First-principles data

Crystal	Symmetry	System	Method	Remark	Calculated E_gap [eV]	experiment
B2NP	P3m1	-	HSE06@PBE	-	1.06	-
SnGe2SSe2	P3m1	-	HSE03	doubtful: the gap is so narrow that the bands may be crossed or inverted	0.04	-
ZrO2	-	(001) thin film, ~8 Å thick, outermost O replaced by Se	HSE06	-	1.62	-
CuGaSSe (0 1 0)	Cc	11.5 Å thick	PBE	-	1.10	bulk CuGaSSe (I-42d): optical gap 1.92 eV (absorption)
B1 InN	-	-	r2SCAN	-	0.48	InN (P63mc): band gap 0.67 eV (direct)
Ni6PGaSn	P-6	-	PBEsol	-	0.00	-
NiAs-type IrSn (10-10)	P63/mmc	3.5 Å thick	r2SCAN	-	0.00	-
GeSc2SeTe3	Imm2	(100) surface, 8.7 Å film	rev-vdW-DF2	-	0.51	-
Ag6LiInS4	I222	-	HSE06@PBE	-	1.65	-
rock-salt AlN (0 0 1)	-	10.1 Å thick	rSCAN	-	3.83	bulk AlN (2H, P63mc): band gap 6.2 eV (direct)
ScAlO3 perovskite (0 0 1)	Pnma	9.9 Å thick	HSE06	-	5.14	-
PdAs2	-	(001) thin film, film thickness ~9 Å	PBEsol	-	0.00	-
CsSrICl2	P4mm	-	PBEsol	-	4.31	-
TiO2	-	(110) thin film, film thickness ~10 Å	HSE03	-	2.65	-
SnSiC2	R3m	-	GW (G0W0 from PBE)	-	1.49	-
CsI3	Pnma	-	MS2	-	2.25	band gap 1.79 eV (single crystal)
GaAl2InO6	Pm	-	PBE	-	2.57	-
CdMg5Se6	P3m1	-	vdW-DF-cx	-	1.95	-
TiMoPt2Ni2 (0 1 0)	Cm	5.5 Å thick	r2SCAN	-	0.00	-
Ga2TeSe	R3m	atomically thin sheet, 1 layer thick	HSE06@PBE	-	1.90	GaTe0.5Se0.5 (alloy, monoclinic, C2/m): band gap 1.8 eV (nanostructure, photoluminescence)
SnGe3SSe3	R3m	atomically thin sheet, 1 layer thick	rev-vdW-DF2	-	0.00	-
orthorhombic MgGeN2	Pna21	(100) surface, 13.8 Å film	PW91	-	1.44	MgGeN2 (Pna21): band gap 4.28 eV (film, optical transmittance)
AsP	R3m	(11-20) surface, 9.1 Å film	revTPSS	-	0.23	bulk AsP (alloy, Cmce): band gap 0.23 eV (FTIR absorption)
Pb3SSeTe (11-20)	P3m1	6.6 Å thick	HSE06	-	1.18	-